DFT results

formula	space group	case	experiment	method	remark	result
Hg1 S1 Se1 Zn1	R3m	(0001) plane strained biaxially by -0.5%	-	optPBE-vdW	without LO-TO splitting	highest zone-center phonon 273 cm⁻¹
Co1 Fe1 Nb1 Si1	F-43m	-	-	PET-OMat-S (machine-learned potential)	-	formation energy -0.4 eV per atom
Ca1 Ir1 La2	R3m	under an applied pressure of 6 GPa	-	PBEsol	-	volume 30 Å³ per atom
Ba1 Pd1 Zn2	R-3m	-	-	OFR2	-	density of states within about 0.2 eV of the Fermi level 0.614 states/eV per atom; mean Fermi velocity 4.794 10⁵ m/s
Cd3Zn2S3Se2	R3m	-	-	LDA	-	electron effective mass 0.09 electron masses
Ir1 Rh1 Ti4	P4/mmm	-	-	r2SCAN	-	volume 15 Å³ per atom
sodium ozonide	P21	under an applied pressure of 5 GPa	NaO3 (Imm2) at ambient pressure: volume 13.33 Å³/atom (diffraction)	r2SCAN	doubtful: the cell's symmetry or starting geometry may have kept it from a lower structure	volume 11 Å³ per atom
Fe2 Ga1 Mn1	Fm-3m	-	-	WC	not the ground state	magnetic moment 0.5 μB per atom
La2 Rh1	Fm-3m	-	-	WC+SOC	-	calculated band gap 0.0 eV
FeNi5Te6	R-3	-	-	r2SCAN	doubtful	density of states within about 0.4 eV of the Fermi level 0.579 states/eV per atom; spin polarisation near the Fermi level -5.93 %; highest zone-centre vibration of the computed cell 183.2 cm⁻¹; largest spin moment on one atom 3.040 μB; energy of mixing from FeTe and NiTe in the P63/mmc structure 1.698 meV/atom
Pt7 Zn1	Fm-3m	-	-	PET-OMat-S (machine-learned potential)	-	volume 15 Å³ per atom
SrMg2Pb2	I4/mmm	-	-	HSE06	-	formation energy -0.3 eV per atom